Computed values

orthorhombic Ti₂VRu₂PdSb₃ (Imm2), no spin by r2SCAN => bulk modulus 153 GPa
tetragonal La₂O₂Te (I4/mmm) by r2SCAN+rVV10 => bulk modulus 75 GPa
AlB2-type WB₂ by r2SCAN => bulk modulus 336 GPa [observed: WB2 (P63/mmc): bulk modulus = 349 GPa (powder, ultrasonic)]
tetragonal NdRe₂Si₂B (P4/mmm) by r2SCAN => bulk modulus 187 GPa
monoclinic K₂Y₄Cu₄Se₉ (C2/m) by r2SCAN+rVV10 => bulk modulus 53 GPa
LuNi (Cmcm) by r2SCAN => bulk modulus 94 GPa
tetragonal GdNiP (I4₁md) by r2SCAN => bulk modulus 130 GPa
orthorhombic Gd₂S₃ (Pnma) by r2SCAN => bulk modulus 80 GPa
orthorhombic Co₃NiB₂ (Fmm2) by r2SCAN => bulk modulus 265 GPa
trigonal Au₇P₁₀I (P3̄1m) by r2SCAN => bulk modulus 92 GPa
NaAl2F7 (Pmmn) by r2SCAN+rVV10 => bulk modulus 62 GPa
CaVSiO5 (Cc) by r2SCAN => bulk modulus 130 GPa
cubic Be₃Fe₂Zr₃O₁₂ (Ia3̄d) by r2SCAN+U => bulk modulus 223 GPa
tetragonal CaRh₂Ge₂ (I4/mmm) by r2SCAN => bulk modulus 113 GPa
RuIrVO6 (P42nm) by r2SCAN => bulk modulus 272 GPa
orthorhombic MnO₂ (Pbcn) by r2SCAN => bulk modulus 239 GPa [observed: MnO2 (phase not stated): bulk modulus = 340 GPa (polycrystal, adiabatic, Birch-Murnaghan fit, initial density 4.31 g/cm3, shock-wave Hugoniot)]
hexagonal ZrBeB (P6̄m2) by r2SCAN => bulk modulus 177 GPa
orthorhombic WNiBe (Cmcm) by r2SCAN => bulk modulus 261 GPa
orthorhombic K₂ZnO₂ (Ibam) by r2SCAN+rVV10 => bulk modulus 55 GPa
rhombohedral Re₅Os₂B₄ (R3̄m) by r2SCAN => bulk modulus 379 GPa
orthorhombic GdGa₄ (Imma) by r2SCAN => bulk modulus 74 GPa
tetragonal GaAlN₂ (I4̄2d) by PBE => bulk modulus 183 GPa
rhombohedral LaYS₂ (R3̄m) by PBE => bulk modulus 87 GPa
hexagonal La₃Ga (P6₃/mmc) by r2SCAN => bulk modulus 40 GPa
trigonal Gd₂O₂Se (P3̄m1) by r2SCAN => bulk modulus 113 GPa
orthorhombic RbPtAuSe₂ (Cmcm) by r2SCAN+rVV10 => bulk modulus 34 GPa
Cr3Si-type Nb₃Al by PBE => bulk modulus 161 GPa [observed: bulk modulus = 177 GPa (powder)]
orthorhombic W₂CrReB₄ (Pmm2), no spin by r2SCAN => bulk modulus 352 GPa
cubic Ru₂CrSi (Fm3̄m) by r2SCAN => bulk modulus 271 GPa
Eu6N3Br2F (P-3m1) by r2SCAN => bulk modulus 62 GPa
rhombohedral Yb₃LuMg₃Al (R3̄m) by r2SCAN => bulk modulus 40 GPa
monoclinic BaLu₃ZrN₅ (P2₁/m) by r2SCAN => bulk modulus 160 GPa